| Compound | Space group | System | Theory | Remark | Result | experiment |
|---|---|---|---|---|---|---|
| D022 zirconium trialuminide | I4/mmm, No. 139 | - | MS-B86bl | - | electronic DOS in a window of about ±0.2 eV centered on the Fermi energy 0.341 states/eV per atom; ⟨vF⟩ 6.044 10⁵ m/s | - |
| Ba2Fe2O5 | P4/mmm | spins parallel | HSE06 | - | theoretical band gap 0.00 eV | - |
| ordered CdS₀.₂₅Se₀.₇₅ | Pmm2, No. 25 | - | HSE06 | - | bulk modulus 52 GPa | - |
| Li2PbNb2O7 | I4/mmm | - | HSE06 | - | theoretical band gap 2.75 eV | - |
| SnPt2Se6 | C2/m | - | rev-vdW-DF2 | - | ΔHf -0.38 eV/atom | - |
| LuSc₂InN₄ | P2/m, No. 10 | - | PBEsol | - | mean distance d_avg of the 6 nearest atoms from the Lu site 2.324 Å | - |
| HfZr₂Ru₄Ge₄ | Immm, No. 71 | - | PBEsol | - | bulk modulus 195 GPa | - |
| ordered In₀.₇₅Ga₀.₂₅S | Cm, No. 8 | - | TPSSh | - | theoretical Eg^dir 1.584 eV | - |
| Pb₅SnZnSe₇ | R3m, No. 160 | +2% strain along [0001], no Poisson relaxation | LDA | - | theoretical Eg^dir 0.854 eV | - |
| Mn₃GeN₂ | P6₃/mmc, No. 194 | - | AM05+SOC | - | net magnetic moment μ 1.55 μ_B/atom | - |
| ordered Mg₀.₅Cd₀.₅S | P3m1, No. 156 | -1% (10-10) biaxial strain | PBEsol | - | atomic volume 23.5 Å³ per atom | - |
| half-Heusler MgCuSb | - | +1.5% (001) biaxial strain | LDA | - | atomic volume 19.5 Å³ per atom | unstrained MgCuSb (F-43m): volume 19.55 Å³/atom (diffraction) |
| hexagonal iron germanide | P6/mmm, No. 191 | +2.4% strain along [11-20], no Poisson relaxation | PBEsol+DMFT | - | maximum long-time d-shell magnetic moment in the paramagnetic phase 1.241 Bohr magnetons; maximum instantaneous local moment of a d shell 2.009 Bohr magnetons; quasiparticle mass renormalisation 2.732 | - |
| Ag₂Sn₂SiGeSe₈ | C2, No. 5 | -1% (010) biaxial strain | CHGNet 0.3.0 (machine-learned potential) | doubtful: it relaxed to a cell whose proportions differ from the given one's by over 8% | E(ε) − E(0) 0.184 meV atom⁻¹; average in-plane normal stress (+ tensile, − compressive) -0.114 GPa | - |
| VAu₇ | I4/mmm, No. 139 | - | PBEsol | - | theoretical band gap 0.00 eV | - |
| LuNi6Se8 | Fm-3m | - | PET-OMat-S (machine-learned potential) | - | arithmetic mean of the Voigt and Reuss shear moduli 15.32 GPa; Young's modulus E in the Hill approximation 42.87 GPa; elastic stiffness coefficient c11 91.13 GPa; elastic stiffness coefficient c12 60.14 GPa; elastic stiffness coefficient c44 15.21 GPa; Voigt-Reuss-Hill Poisson ratio ν_VRH 0.399 | - |
| ordered Hg₀.₂Cd₀.₈Te | R3m, No. 160 | - | Stillinger-Weber (force field) | - | atomic volume 33.9 Å³ per atom | - |
| Ti₅Nb | P6/mmm, No. 191 | - | MACE-MPA-0 (machine-learned potential) | - | arithmetic mean of the Voigt and Reuss shear moduli 30.90 GPa; Young's modulus E in the Hill approximation 86.46 GPa; elastic stiffness coefficient c11 202.2 GPa; elastic stiffness coefficient c12 123.7 GPa; elastic stiffness coefficient c13 104.3 GPa; elastic stiffness coefficient c33 215.4 GPa | - |
| LiBaTeF | P4/nmm | - | PET-MAD-S 1.6+D3(BJ) (machine-learned potential) | without LO-TO splitting | maximum zone-center phonon frequency (no LO-TO splitting) 377 cm^-1 | - |
| Ruddlesden–Popper Sr₃V₂O₇ | - | uniaxial [100] strain of +1.2% | PBEsol | - | theoretical band gap 0.00 eV | - |
| La₂PbHfO₆ | R3, No. 146 | - | SevenNet-0 (machine-learned potential) | - | elastic stiffness coefficient c44 34.06 GPa; Voigt-Reuss-Hill Poisson ratio ν_VRH 0.339; speed of sound (longitudinal, polycrystalline) 4.200 km/s; transverse wave speed cT in a polycrystalline solid 2.072 km/s; Debye characteristic temperature from elastic data 270.6 K | - |
| W₆Mo₃Cr₃C₇N₅ | P1, No. 1 | - | r2SCAN | - | largest W–ligand distance in the first coordination shell 2.253 Å | - |
| PdNi6Cu3Sn2 | P-3m1 | - | PBEsol | - | ΔHf -0.10 eV/atom | - |
| Cd₃MnS₂Se₂ | R-3m, No. 166 | - | PBEsol | - | ΔHf -0.45 eV/atom | - |
| magnesium orthogermanate (Mg₂GeO₄) | I-42d, No. 122 | - | rigid-ion Morse (force field) | - | atomic volume 12.4 Å³ per atom | Mg2GeO4 (Fd-3m): volume 10.01 Å³/atom (diffraction) |
| Co3Ag3Cu | Cm | - | HSE06 | doubtful: it includes the strain energy of another functional's geometry | ΔHf 0.15 eV/atom | - |
| Na₄In₄As₃P | P1, No. 1 | - | HSE06 | - | mass per unit volume 4.194 g/cm³; mean nearest-neighbor separation 2.764 Å; length of lattice vector a 5.599 Å; b lattice parameter 8.165 Å; c-axis lattice parameter 8.495 Å; mean distance d_avg of the 4 nearest atoms from the Na site 3.067 Å | - |
| BaAg₂MnS₄ | I222, No. 23 | - | WC | - | net magnetic moment μ 0.39 μ_B/atom | - |
| Bi₂CN₂O₂ | P-3m1, No. 164 | - | PBEsol+SOC | - | CBM effective mass 1.23 m0 | - |
| Na₅CuO₂Te | P4/mmm, No. 123 | sheared by +2.4% between the [100] and [001] axes | HSE06 | - | theoretical Eg^dir 2.918 eV; direction-averaged hole mass mh (harmonic mean) 0.841 m0; E(ε) − E(0) 0.393 meV atom⁻¹; tangential stress 0.266 GPa | - |
| TaCoNiGa | P-42m | - | PET-OMat-S (machine-learned potential) | - | arithmetic mean of the Voigt and Reuss shear moduli 43.47 GPa; Young's modulus E in the Hill approximation 121.5 GPa; max. Γ phonon freq. (computed cell) 230.8 cm^-1; configurational energy (F-43m ordering taken as zero) -11.00 meV atom⁻¹; Voigt-Reuss-Hill Poisson ratio ν_VRH 0.398; speed of sound (longitudinal, polycrystalline) 4.707 km/s | - |
| C6H6S6 | P21/c | +2.4% uniaxial strain along [010], other dimensions held | LDA | doubtful: a control may not isolate what it is meant to, or may not be quite as described | direction-averaged hole mass mh (harmonic mean) 3.791 m0 | - |